DFT results

| Compound | Symmetry | Case | observed | Functional | Calculated lowest direct bandgap [eV] |
|---|---|---|---|---|---|
| ordered Li2S0.5Se0.5 | P4/mmm | (101) facet, 10.0 Å film | - | vdW-DF2 | 2.939 |
| silver(I) bromide (AgBr) | - | (110) slab, about 14 Å thick, with Rb for the outermost Ag | - | revTPSS | 1.196 |
| Rb2Cd2OSe2 | C2/m | (010) facet, 8.5 Å film | - | HISS | 2.762 |
| cadmium(II) selenide (CdSe) | - | (10-10) slab, about 11 Å thick, with S for the outermost Se | - | HSE06@PBE | 2.064 |
| thallium(I) hexafluoroantimonate (TlSbF6) | C2/m | - | - | HSE | 5.629 |
| AgBS2 | - | (001) film, about 9 Å thick (on the ordered crystal's own axes) | - | HSE | 2.821 |
| delafossite silver aluminum oxide | R-3m | - | - | HSE | 4.196 |
| BaSbSe2F | P21/c | sheet, 1 layer | - | r²SCAN+rVV10 | 1.750 |
| BaHOBr | Pnma | (010) facet, 4.3 Å film | - | HSEsol+SOC | 5.394 |
| AgCd2AlSe4 | I-42m | - | - | HSE | 1.810 |
| LaCuO3 | Pbcm | (110) facet, 7.6 Å film | - | GGA-PBEsol | 0.458 |
| Ba2BiNbO6 | C2/m | (010) facet, 12.0 Å film | Ba2BiNbO6 (double perovskite, R-3): smallest direct gap 3.24 eV (film, UV-vis transmission and reflection) | GGA-PBEsol | 2.615 |
| Fr2NaAlCl6 | Fm-3m | (110) facet, 10.9 Å film | - | HSE | 4.983 |
| Ba2H3I | P-3m1 | (11-20) facet, 8.9 Å film | - | HLE16 | 3.436 |
| Rb2CdF2Cl2 | - | (100) slab, about 9 Å thick (on the ordered crystal's own axes) | - | HSE | 5.423 |
| Al3B2As5 | I-4m2 | (100) facet, 7.4 Å film | - | HSE | 1.394 |